First-principles data

| formula | space group | case | observed | functional | result |
|---|---|---|---|---|---|
| monoclinic platinum boride (Pt$_5$B$_2$) | #15 | - | - | r2SCAN | bulk modulus B 241 GPa |
| tetragonal cesium sodium selenide (CsNaSe) | #129 | - | - | r²SCAN+rVV10 | energy difference (half-Heusler minus reference structure) 257 meV/atom |
| Zn2SnSiN4 | Pmn21 | - | - | HSE06 | magnetic moment 0.00 μ_B/atom |
| cubic sodium tin oxide (Na$_2$Sn$_2$O$_3$) | #199 | - | - | r²SCAN+rVV10 | bulk modulus B 37 GPa |
| MgZn3V4O14 | P1 | no spin | - | r²SCAN+U+rVV10 | G-modulus 32.3 GPa; modulus of elasticity in tension 82.2 GPa |
| B1 HoAs | - | - | formation enthalpy -72.3 kcal/mol (NaCl structure) | r2SCAN | formation energy from the elements -1.81 eV per atom |
| cubic manganese gallium carbide (Mn$_3$GaC) | #221 | - | - | r2SCAN | bulk modulus B 115 GPa |
| orthorhombic strontium magnesium oxide (SrMg$_2$O$_3$) | #36 | - | - | r2SCAN | magnetic moment 0.00 μ_B/atom |
| tetragonal MgGeAs$_2$ | #122 | - | - | r²SCAN+rVV10 | magnetic moment 0.00 μ_B/atom |
| tetragonal strontium zirconium oxide (Sr$_3$Zr$_2$O$_7$) | #139 | - | - | r2SCAN | formation energy from the elements -3.45 eV per atom |
| tetragonal indium bismuth selenide (In$_2$BiSe) | #141 | (001) slab | - | r²SCAN+rVV10 | work function 4.32 eV |
| Gd2Ti2O7 | Fd-3m | - | formation enthalpy -3823 kJ/mol (high-temperature oxide melt solution calorimetry) | r2SCAN | formation energy from the elements -3.59 eV per atom |